DFT results

We ran DFT (PBE) on orthorhombic ZnGeN2 ((001) plane strained biaxially by +2%) and found that its volume is 12 Å³/atom. In the lab, unstrained ZnGeN2 (Pna21) shows a volume of 11.40 Å³/atom (diffraction). We ran DFT (PBEsol) on Sc2GaAlN4 (#156) ((0001) plane strained biaxially by -3%) and found that its calculated smallest direct gap is 2.978 eV. We ran PBE+D3(BJ) on GeSi4C7 (#174) (+2.25% shear deformation between [11-20] and [1-100]) and found that its energy relative to the unstrained cell is 3.715 meV/atom and its shear stress is 4.098 GPa. When MnFe2Ni9 (#65) ((001) plane strained biaxially by -1%) is calculated with PET-OMat-S (machine-learned potential), the energy relative to the unstrained cell is 1.694 meV/atom and the mean in-plane stress, positive in tension is -2.502 GPa. When Ge2ScGaTe5 (P3m1) is calculated with SevenNet-l3i5 (machine-learned potential) (remark: doubtful: it includes the strain energy of another functional's geometry), the energy of formation is -0.4 eV/atom. When Sc2InN3 (I4/mmm) is calculated with PET-MAD-S 1.6 (machine-learned potential), the bulk modulus is 189 GPa. We ran PET-MAD-S 1.6 (machine-learned potential) on TiNbSi2 (#71) (uniaxial [010] strain of -3.6%) and found that its volume is 15 Å³/atom. When LiNO3 (#167) (+1% uniaxial deformation along [11-20], cell otherwise fixed) is calculated with PBE0@PBE, the calculated smallest direct gap is 6.384 eV. When rock-salt PbTe (uniaxial [001] strain of +0.5%) is calculated with GW (G0W0 from PBE), the calculated smallest direct gap is 1.161 eV. Experiment gives unstrained PbTe (rocksalt, Fm-3m) a smallest direct gap of 0.32 eV (300 K). When TiAlI6 (R3) (on the lattice of TiCrI6) is calculated with rVV10, the elastic constant C44 is 7.43 GPa and the largest spin moment on one atom is 0.798 μB. When Ti2Ta2Si3Ge (Pmm2) (+1.2% biaxial strain in the (001) plane) is calculated with MACE-MPA-0 (machine-learned potential), the volume is 16 Å³/atom. We ran DFT (PBE) on simple cubic Bi (Pm-3m) and found that its volume is 36 Å³/atom. When Bi (R-3m) is measured, the volume is 35.38 Å³/atom (diffraction).